Formula, Symmetry, System, Method, Remark, Result, experiment
(001) cotunnite lead chloride surface, No. 62, 14.9 Å film, GW (G0W0@r2SCAN), -, calculated band gap 4.67 eV, "bulk PbCl2 (orthorhombic, Pnma): band gap 4.88 eV (298 K)"
rhombohedral Ca3Ni7Ge2, No. 166, -, DFT-r2SCAN, -, bulk modulus 105 GPa, -
tetragonal MoSi, No. 129, "neutral Si_Mo, 32-atom cell, Mo-rich", SG4, doubtful: it includes the strain energy of another functional's geometry, formation energy 3.00 eV, -
MoPt2Si3, Pmc21, "Ni substituting for Pt (10-fold site), 1 in 8", DFT-r2SCAN, -, density of states within about 0.4 eV of the Fermi level 0.221 states/eV per atom, -
orthorhombic Hf2MoZn2, No. 65, "W_Mo, 1 in 7", r2SCAN+SOC, -, density of states within about 0.4 eV of the Fermi level 0.693 states/eV per atom, -
tetragonal HfPdCu, No. 129, "neutral V_Cu, 24-atom cell, from the pure elements", DFT-r2SCAN, -, formation energy 1.37 eV, -
orthorhombic inverse perovskite Sr3SiO, -, -, DFT-r2SCAN, -, lattice constant a 7.153 Å; lattice constant b 10.11 Å; lattice constant c 7.131 Å; density 3.954 g/cm³; mean distance to the nearest neighbour 2.688 Å; mean distance from Si to its 8 nearest neighbours 3.378 Å, "a = 7.117, b = 10.074, c = 7.125 Å (diffraction, on the paper's own axes)"
monoclinic Ca2SnGeTe4, No. 10, "neutral Te_Ge, 32-atom cell", DFT-r2SCAN, -, mean outward shift of the defect site's first shell of neighbours 0.142 Å; largest shift of a host atom 0.534 Å, -
monoclinic HfV3Co4Si4, No. 6, -, DFT-r2SCAN, -, volume 12.4 Å³/atom, -
trigonal Cs3F2Cl, No. 164, -, DFT-HSE06, -, volume 32.4 Å³/atom, -
Sr3La3ScSe8, R-3m, -, OFR2, -, density of states within about 0.4 eV of the Fermi level 0.401 states/eV per atom, -
trigonal Co2GaGe2, No. 164, -, WC, -, calculated band gap 0.00 eV, -